With HSE06, we obtain for w-Al0.83Sc0.17N:In with In at 8.33% of cation sites (stress-free, one quasi-random Al36Sc8In4N48 cell) (remark: not checked against measurements) an a-axis lattice constant of 3.214 angstrom and a unit-cell edge c of 5.067 angstrom. With r2SCAN, we obtain for TlCu4S3 in P4/mmm a cell parameter a of 3.854 angstrom and a unit-cell edge length c of 9.424 angstrom. In the lab, it shows a = 3.894 Å (300 K, powder X-ray diffraction). With LDA, we obtain for Zn and V co-doped wurtzite AlN (33.3% and 16.7% of cation sites, respectively) (stress-free, one quasi-random Al24Zn16V8N48 cell) (remark: not checked against measurements) an a-axis lattice constant of 3.140 angstrom and a unit-cell edge c of 5.013 angstrom. With LDA, we obtain for anatase-phase TiO2 in which cerium replaces 1 of the titanium atoms in 8 formula units (stress-free, space group Cmm2, the ideal anatase cell's axes a ≤ b) (remark: not checked against measurements; functionals give different space groups) an a-axis lattice constant of 3.740 angstrom, a b-axis lattice constant of 3.814 angstrom, a cell parameter along the c axis of 9.988 angstrom and a unit-cell volume per formula unit (V/Z) of 35.62 Å³. With LDA, we obtain for layered hexagonal Al0.75Sc0.25N alloyed with Y (8.33% of the cation sublattice), flat layers imposed (clamped to the wurtzite phase's (0001) plane at -1% biaxial strain, one quasi-random Al32Sc12Y4N48 cell) (remark: not checked against measurements) an a-axis lattice constant of 3.233 angstrom and a unit-cell edge c of 4.530 angstrom. Calculations on rocksalt-structured Al0.67Sc0.33N with substitutional Si (6.25% of cation sites) and charge-compensating cation vacancies (2.08% of cation sites) (stress-free, one quasi-random Al28Sc16Si3N48 cell) with LDA (remark: not checked against measurements) yield an a-axis lattice constant of 4.168 angstrom. With r2SCAN, we obtain for zinc blende ZnO with Ca on 25% of the cation sites (stress-free, one quasi-random Zn36Ca12O48 cell) (remark: not checked against measurements) an a-axis lattice constant of 4.698 angstrom. With r2SCAN, we obtain for Au1 I1 Te2 in Pmma (axes b < c < a) (remark: without dispersion, so weakly bound layers or chains may lie too far apart) a cell parameter a of 12.984 angstrom, a b lattice parameter of 4.094 angstrom and a unit-cell edge length c of 4.810 angstrom. In the lab, it shows a = 12.579, b = 4.056, c = 4.741 Å (diffraction, on the paper's own axes). Calculations on wurtzite AlN with In on 8.33% of the cation sites, with the dopants confined to every second basal plane (stress-free, Al44In4N48 cell) with r2SCAN (remark: not checked against measurements) yield an a-axis lattice constant of 3.142 angstrom and a unit-cell edge c of 5.046 angstrom. With r2SCAN+rVV10, we obtain for Be and Ti co-doped wurtzite AlN (16.7% and 16.7% of cation sites, respectively) (stress-free, one quasi-random Al32Be8Ti8N48 cell) (remark: not checked against measurements) an a-axis lattice constant of 3.111 angstrom and a unit-cell edge c of 4.874 angstrom. Calculations on polar orthorhombic (Pca21) HfO2 ((111) film at -2% biaxial strain) with LDA (remark: not checked against measurements) yield an a-axis lattice constant of 5.136 angstrom, a b lattice parameter of 4.941 angstrom and a unit-cell edge c of 4.965 angstrom. Calculations on wurtzite ZnO with Cd on 41.7% of the cation sites (stress-free, one quasi-random Zn28Cd20O48 cell) with r2SCAN+rVV10 (remark: not checked against measurements) yield an a-axis lattice constant of 3.380 angstrom and a unit-cell edge c of 5.392 angstrom. With r2SCAN+rVV10, we obtain for rs-GaN doped with 6.25 cat.% Ca and compensated by V_N on 2.08% of the N sites (stress-free, one quasi-random Ga45Ca3N47 cell) (remark: not checked against measurements) an a-axis lattice constant of 4.295 angstrom. With LDA, we obtain for w-Al0.75Sc0.25N:Y with Y at 16.7% of cation sites ((0001) film at -3% biaxial strain, one quasi-random Al28Sc12Y8N48 cell) (remark: not checked against measurements) an a-axis lattice constant of 3.235 angstrom and a unit-cell edge c of 5.179 angstrom. With r2SCAN+rVV10, we obtain for Mg and Sn co-doped wurtzite AlN (16.7% and 16.7% of cation sites, respectively) (stress-free, one quasi-random Al32Mg8Sn8N48 cell) (remark: not checked against measurements) an a-axis lattice constant of 3.208 angstrom and a unit-cell edge c of 5.134 angstrom. Calculations on polar Pca2₁ HfO2 containing Nd on 6.25% of cation sites together with compensating O-site vacancies on 1.56% of O sites ((001) film at -2% biaxial strain, one quasi-random Hf30Nd2O63 cell) with r2SCAN+rVV10 (remark: not checked against measurements) yield an a-axis lattice constant of 5.153 angstrom, a b lattice parameter of 4.940 angstrom and a unit-cell edge c of 5.152 angstrom. With r2SCAN, we obtain for w-AlN:Sc with Sc at 33.3% of cation sites (stress-free, one quasi-random Al32Sc16N48 cell) an a-axis lattice constant of 3.264 angstrom and a unit-cell edge c of 5.015 angstrom. With r2SCAN, we obtain for BaPd2Sb2 in P4/nmm a cell parameter a of 4.777 angstrom and a unit-cell edge length c of 10.763 angstrom. Calculations on zinc blende GaN co-doped with 16.7% Zn and 8.33% Ta on the cation sites (stress-free, one quasi-random Ga36Zn8Ta4N48 cell) with r2SCAN+rVV10 (remark: not checked against measurements) yield an a-axis lattice constant of 4.538 angstrom. Calculations on polar orthorhombic (Pca21) Hf0.5Zr0.5O2 with Sc on 12.5% of the cation sites and compensating vacancies on 3.12% of the O sites ((111) film at 0% biaxial strain, one quasi-random Hf14Zr14Sc4O62 cell) with r2SCAN (remark: not checked against measurements) yield an a-axis lattice constant of 5.231 angstrom, a b lattice parameter of 5.059 angstrom and a unit-cell edge c of 5.102 angstrom. Calculations on Al3 La5 Ni2 in Cmcm (axes b < c < a) with r2SCAN yield a cell parameter a of 14.284 angstrom, a b lattice parameter of 6.890 angstrom and a unit-cell edge length c of 10.440 angstrom. With r2SCAN, we obtain for w-ZnO:Mg with Mg at 66.7% of cation sites ((0001) film at +2% biaxial strain, one quasi-random Mg32Zn16O48 cell) (remark: not checked against measurements) an a-axis lattice constant of 3.328 angstrom and a unit-cell edge c of 4.974 angstrom. Calculations on C54 TiGe2 in Fddd (axes a < b < c) with r2SCAN yield a cell parameter a of 5.034 angstrom, a b lattice parameter of 8.621 angstrom and a unit-cell edge length c of 8.747 angstrom. As measured, TiGe2 (Fddd) has a = 8.618, b = 5.037, c = 8.796 Å (powder XRD, on the paper's own axes). With r2SCAN, we obtain for polar Pca2₁ HfO2 containing Ba on 3.12% of cation sites together with compensating O-site vacancies on 1.56% of O sites ((111) film at +1% biaxial strain, one quasi-random Hf31BaO63 cell) (remark: not checked against measurements) an a-axis lattice constant of 5.293 angstrom, a b lattice parameter of 5.054 angstrom and a unit-cell edge c of 5.101 angstrom. With r2SCAN, we obtain for Hf0.5Zr0.5O2:(Sc,W) in the polar Pca2₁ phase, on 6.25% and 3.12% of cation sites respectively (stress-free, one quasi-random Zr15Hf14Sc2WO64 cell) (remark: not checked against measurements) an a-axis lattice constant of 5.264 angstrom, a b lattice parameter of 5.041 angstrom and a unit-cell edge c of 5.073 angstrom. With LDA, we obtain for w-Al0.75Sc0.25N:La with La at 12.5% of cation sites (stress-free, one quasi-random Al30Sc12La6N48 cell) (remark: not checked against measurements) an a-axis lattice constant of 3.311 angstrom and a unit-cell edge c of 5.062 angstrom. Calculations on polar Pca2₁ ZrO2 containing Ni on 6.25% of cation sites together with compensating O-site vacancies on 3.12% of O sites (stress-free, one quasi-random Zr30Ni2O62 cell) with HSE06 (remark: not checked against measurements) yield an a-axis lattice constant of 5.246 angstrom, a b lattice parameter of 5.058 angstrom and a unit-cell edge c of 5.095 angstrom. With r2SCAN, we obtain for La1 Ni2 Sn2 in P4/nmm a cell parameter a of 4.467 angstrom and a unit-cell edge length c of 10.182 angstrom. Calculations on HfO2:(Y,Ta) in the polar Pca2₁ phase, on 12.5% and 12.5% of cation sites respectively (stress-free, one quasi-random Hf24Y4Ta4O64 cell) with r2SCAN (remark: not checked against measurements) yield an a-axis lattice constant of 5.265 angstrom, a b lattice parameter of 5.053 angstrom and a unit-cell edge c of 5.085 angstrom. Calculations on rock salt AlN with Mg on 12.5% of the cation sites and Mo on 4.17% of the cation sites (stress-free, one quasi-random Al40Mg6Mo2N48 cell) with PBEsol (remark: not checked against measurements) yield an a-axis lattice constant of 4.096 angstrom. Calculations on layered hexagonal GaN alloyed with Lu (25% of the cation sublattice), flat layers imposed (stress-free, one quasi-random Ga36Lu12N48 cell) with r2SCAN+rVV10 (remark: not checked against measurements) yield an a-axis lattice constant of 3.456 angstrom and a unit-cell edge c of 4.679 angstrom. Calculations on YPt2B in P6222 with r2SCAN yield a cell parameter a of 5.319 angstrom and a unit-cell edge length c of 7.971 angstrom.